[r²SCAN] GaInSc2N4 in P4mm: volume = 11.4 Å³ per atom
[r²SCAN] B2 CoGa in Pm-3m, +1% biaxial strain in the (111) plane: volume = 11.7 Å³ per atom; vs experimental value: unstrained CoGa (Pm-3m): volume = 11.92 Å³/atom (diffraction)
[SevenNet-0 (machine-learned potential)] TiMo2SiC4 in P3m1 (remark: doubtful: it relaxed to a cell whose proportions differ from the given one's by over 8%): volume = 12.3 Å³ per atom
[HSE] langasite-type Ca3Al3Si2TaO14: volume = 11.9 Å³ per atom